DFT results

PbMnO4 (space group I4_1md, no. 109) was studied in r²SCAN+U, where its mean atomic volume equals 11.6 Å³ per atom.

K4CrAgSb2 (space group Pmma) was studied in r2SCAN meta-GGA, where its mean atomic volume equals 34.6 Å³ per atom.

Within r2SCAN meta-GGA, Y4CAsS2 (space group I4/mmm, no. 139) is found to have a mean atomic volume of 21.0 Å³ per atom.

Within HSEsol, TlAu3S2 (space group P-3m1, no. 164) is found to have a mean atomic volume of 25.2 Å³ per atom.

As measured, AlPO4 (P3221) has a volume of 12.88 Å³/atom (298 K, diffraction). AlPO4 (space group I-43m) was studied in r2SCAN meta-GGA, where its mean atomic volume equals 20.9 Å³ per atom.

Experiment gives Li3P (P63/mmc) a volume of 14.63 Å³/atom (167 K, diffraction). Within LAK, Li3P (space group R3m) is found to have a mean atomic volume of 14.5 Å³ per atom.

HBO (space group R-3c, no. 167) was studied in DFT (PBE), where its mean atomic volume equals 18.5 Å³ per atom.

HgZn2F6 (space group Pmn21) was studied in r2SCAN meta-GGA, where its mean atomic volume equals 12.5 Å³ per atom.

When LiSrSb (Pnma) is measured, the volume is 27.29 Å³/atom (diffraction). LiSrSb (space group P-6m2, no. 187) (no spin) was studied in r²SCAN+rVV10, where its mean atomic volume equals 28.4 Å³ per atom.

Within r²SCAN+U, CsNiAuF6 (space group I-4m2, no. 119) is found to have a mean atomic volume of 18.1 Å³ per atom.

Within r2SCAN meta-GGA, ZnWTeO6 (space group I222, no. 23) is found to have a mean atomic volume of 14.8 Å³ per atom.

Within r2SCAN meta-GGA, OsN2F3 (space group C2/c, no. 15) is found to have a mean atomic volume of 14.1 Å³ per atom.

When Li2CaGeO4 (I-42m) is measured, the volume is 10.89 Å³/atom (diffraction). Li2CaGeO4 (space group Pmn21) was studied in r2SCAN meta-GGA, where its mean atomic volume equals 11.3 Å³ per atom.

In the lab, CrN (Fm-3m) shows a volume of 8.92 Å³/atom (diffraction). Within DFT (PBE), orthorhombic chromium mononitride (space group Pmmn, no. 59) is found to have a mean atomic volume of 8.8 Å³ per atom.

Experiment gives Cu3PS4 (Pmn21) a volume of 17.52 Å³/atom (diffraction). copper thiophosphate (space group P-43m, no. 215) was studied in HSEsol, where its mean atomic volume equals 16.9 Å³ per atom.

Within r²SCAN+U+rVV10, CrVMo2O6 (space group R3) is found to have a mean atomic volume of 10.9 Å³ per atom.

Measurements on Rb2GeF6 (P63mc) find a volume of 16.35 Å³/atom (diffraction). cubic Rb2GeF6 (space group Fm-3m) was studied in r2SCAN meta-GGA, where its mean atomic volume equals 17.1 Å³ per atom.

Within r2SCAN meta-GGA, NaZrSb (space group P4/nmm, no. 129) is found to have a mean atomic volume of 27.6 Å³ per atom.

Within r2SCAN meta-GGA, Ti5CAs3 (space group P6_3/mcm, no. 193) is found to have a mean atomic volume of 14.2 Å³ per atom.

diiodine pentoxide (space group Pc, no. 7) was studied in r2SCAN meta-GGA, where its mean atomic volume equals 16.3 Å³ per atom.

Rb5NaC36F6 (space group Pm, no. 6) (no spin) was studied in r²SCAN+rVV10, where its mean atomic volume equals 12.0 Å³ per atom.

Within r2SCAN meta-GGA, sodium lanthanum oxide (space group C2/c, no. 15) is found to have a mean atomic volume of 16.4 Å³ per atom.

Within r²SCAN+rVV10, Ga3CrTe5 (space group P3m1, no. 156) is found to have a mean atomic volume of 29.5 Å³ per atom.

As measured, NaFe(SeO4)2 (C2/m) has a volume of 13.34 Å³/atom (diffraction). Within r²SCAN+U, NaFe(SeO4)2 (space group C2/m, no. 12) is found to have a mean atomic volume of 13.4 Å³ per atom.